First-principles data

With GGA-PBEsol, we obtain for tetragonal Nb8NiPt3 (I4mm) a polycrystalline longitudinal sound velocity of 5.003 km s⁻¹, a transverse acoustic velocity vT in polycrystalline form of 2.284 km s⁻¹ and a Debye temperature from elastic constants of 301.4 K. With GGA-PBEsol, we obtain for a neutral Se vacancy in monoclinic Cd2HgSeTe2 (C2) (24-atom simulation cell) an average outward displacement of the defect's nearest neighbors of 0.350 angstrom and a maximum displacement of a host atom from its unrelaxed position of 0.711 angstrom. With GGA-PBEsol, we obtain for a Cd substitutional on Sc in tetragonal ordered Sc0.8Al0.2N (I4/m) (1 out of 12) a substitution energy E_sub of 6.38 eV. With HSE06, we obtain for a Ru substitutional on Ir in tetragonal Cs3IrO4 (I4/mmm) (1 out of 4) a computed energy gap between occupied and unoccupied states of 1.374 eV, a net spin magnetization integrated over the cell of 7 μ_B and a maximum atom-resolved spin moment of 0.975 μ_B. When LuCuSrSe3 (Cmcm) is measured, a = 4.05, b = 13.457, c = 10.402 Å (on the paper's own axes). Calculations on orthorhombic LuCuSrSe3 (Cmcm) with GGA-PBEsol yield a density ρ of 6.826 g/cm³, an average nearest-neighbor distance of 2.594 angstrom, a unit-cell edge length a of 3.995 angstrom, a unit-cell parameter b of 13.32 angstrom, a unit-cell edge length c of 10.30 angstrom and an average distance from Sr to its 6 nearest neighbors of 3.113 angstrom. With HSE06, we obtain for the (10-10) face of hexagonal ZrNi3Ge2 (P6_3/mmc) (6.8 Å thick) an electronic DOS in a window of about ±0.2 eV centered on the Fermi energy of 0.460 states/eV per atom. With r²SCAN, we obtain for trigonal Nb3MoAl2C2 (P3m1) an electronic DOS in a window of about ±0.4 eV centered on the Fermi energy of 0.369 states/eV per atom. With GGA-PBEsol, we obtain for tetragonal Ru2ZnAl3 (P4/mmm) an electronic DOS in a window of about ±0.4 eV centered on the Fermi energy of 0.297 states/eV per atom.